Ga4Mn (#229); MS2; longitudinal sound velocity 5.45 km/s; transverse sound velocity vt 3.28 km/s; T_Debye 420 K; vs experimental value: Debye temperature = 389 K (cubic PtHg4 type, calorimetric, relaxation calorimetry)
CaO; MS2; longitudinal sound velocity 8.11 km/s; transverse sound velocity vt 4.90 km/s; T_Debye 673 K; vs experimental value: longitudinal speed of sound = 8.15 km/s (rock salt, polycrystal), transverse speed of sound = 4.92 km/s (rock salt, 298 K, Hill average of single-crystal constants, ultrasonic pulse), Debye temperature = 673 K (rock salt, single crystal, 298 K, from elastic constants, Hill average from single-crystal constants)